{"formula": "orthorhombic AsIn3SSe2", "sg": "Pmn21", "case": "(100) slab, 10.3 Å thick film", "xc": "PBEsol", "EA [eV]": 4.45}
{"formula": "monoclinic Sr2PdIn2 intermetallic", "sg": "C2/m", "case": "(001) slab, 11.0 Å thick film", "xc": "PBEsol", "surface energy per unit area [J/m2]": 0.68}
{"formula": "tetragonal AsGaIn2P2", "sg": "I-4m2", "case": "(100) slab, 8.2 Å thick film", "xc": "PBEsol", "surface energy per unit area [J/m2]": 0.65}
{"formula": "rhombohedral AlB3P4", "sg": "R3m", "case": "neutral missing B atom (v_B) (site 1 of 3), 32-atom cell, chemical potentials of the pure elements", "xc": "r2SCAN+D3(BJ)", "E_f [eV]": 3.29}
{"formula": "tetragonal AsInO4", "sg": "I41/amd", "case": "(100) slab, 10.3 Å thick film", "xc": "HSE06", "theoretical VBM–CBM gap [eV]": 3.64}
{"formula": "Ti2InGa", "sg": "P4/mmm", "case": "(110) surface, 4.1 Å film", "xc": "r2SCAN+D3(BJ)", "surface energy per unit area [J/m2]": 1.80}
{"formula": "trigonal Sc3Pd2Ni intermetallic", "sg": "P-3m1", "case": "(10-10) slab, 7.9 Å thick film", "xc": "SG4", "work function φ [eV]": 3.23}
{"formula": "rhombohedral ordered Mg0.5Cd0.5Te", "sg": "R3m", "case": "(11-20) slab, 4.6 Å thick film", "xc": "mBEEF", "theoretical VBM–CBM gap [eV]": 2.77}
{"formula": "CdIn2O4", "sg": "I41/amd", "case": "As substituting for Cd, 1 in 4", "xc": "LDA", "remark": "doubtful: it includes the strain energy of another functional's geometry", "substitution energy [eV]": 2.04}
{"formula": "rhombohedral ordered InTe0.5Se0.25S0.25", "sg": "R3m", "case": "Al dopant on an In site (Al_In) (site 1 of 4), sublattice concentration 1/16", "xc": "HSE06+D3(BJ)", "theoretical largest energy gap near the Fermi level [eV]": 0.985, "theoretical HOMO-LUMO gap [eV]": 0.985}
{"formula": "Cd3ZnSe2Te2", "sg": "Pm", "case": "I substituting for Se (next to 3 Cd and 1 Zn), 1 in 8", "xc": "PBEsol", "substitution energy [eV]": 1.00}
{"formula": "hexagonal ZrNbN2 (zirconium niobium nitride)", "sg": "P63mc", "case": "neutral H interstitial defect (H_i), 32-atom cell, chemical potentials of the pure elements", "xc": "HSE06", "remark": "doubtful: it includes the strain energy of another functional's geometry", "E_f [eV]": 1.04}
{"formula": "Hf3Zr3C2P2", "sg": "Cm", "xc": "r2SCAN", "atomic volume [Å^3/atom]": 16.3}
{"formula": "orthorhombic CsPb2Cl5 (cesium lead chloride)", "sg": "Immm", "xc": "HSE06", "theoretical VBM–CBM gap [eV]": 4.35, "experiment": "CsPb2Cl5 (tetragonal layered, I4/mcm): optical gap = 4.27 eV (optical absorption)"}
{"formula": "tetragonal ZrNi2Si2 (zirconium nickel silicide)", "sg": "I4/mmm", "case": "(100) slab, 11.2 Å thick film", "xc": "HSE06", "theoretical VBM–CBM gap [eV]": 0.00}
{"formula": "tetragonal Zr2Zn3 intermetallic", "sg": "P4/mbm", "case": "(100) slab, 12.9 Å thick film", "xc": "v2-sregTM", "theoretical VBM–CBM gap [eV]": 0.00}
{"formula": "hexagonal Ti2Cu3Al intermetallic", "sg": "P63/mmc", "xc": "EAM (force field)", "remark": "without LO-TO splitting", "highest phonon wavenumber at q = 0 (without LO–TO splitting) [cm⁻¹]": 386}
{"formula": "hexagonal Sc3Zn4Si2 (scandium zinc silicide)", "sg": "P-62m", "case": "(10-10) slab, 5.6 Å thick film", "xc": "PBEsol", "DOS within ~0.2 eV of E_F [states/eV per atom]": 0.493}
{"formula": "tetragonal ordered In0.2Al0.8P", "sg": "I-4", "xc": "PBEsol", "remark": "without LO-TO splitting", "highest phonon wavenumber at q = 0 (without LO–TO splitting) [cm⁻¹]": 436}
{"formula": "hexagonal Co3PdNi2 intermetallic", "sg": "P-6m2", "case": "(11-20) slab, 5.1 Å thick film", "xc": "r2SCAN", "remark": "doubtful", "degree of spin polarisation around E_F [%]": -63.53}
{"formula": "rhombohedral Be17Zr2 intermetallic", "sg": "R-3m", "case": "Ti dopant on a Zr site (Ti_Zr), sublattice concentration 1/4", "xc": "PBEsol", "DOS within ~0.4 eV of E_F [states/eV per atom]": 0.172}
{"formula": "rhombohedral TiCrC (titanium chromium carbide)", "sg": "R3m", "case": "(11-20) slab, 7.4 Å thick film", "xc": "PBEsol", "DOS within ~0.2 eV of E_F [states/eV per atom]": 0.827}
{"formula": "tetragonal CdSn4Te5 (cadmium tin telluride)", "sg": "I4", "case": "(110) slab, 13.9 Å thick film", "xc": "TASK", "theoretical minimum direct band gap [eV]": 1.045}
{"formula": "Y2Pt6P", "sg": "R-3m", "case": "(0001) surface, 11.3 Å film", "xc": "r2SCAN+SOC", "remark": "doubtful: it includes the strain energy of another functional's geometry", "surface energy per unit area [J/m2]": 1.08}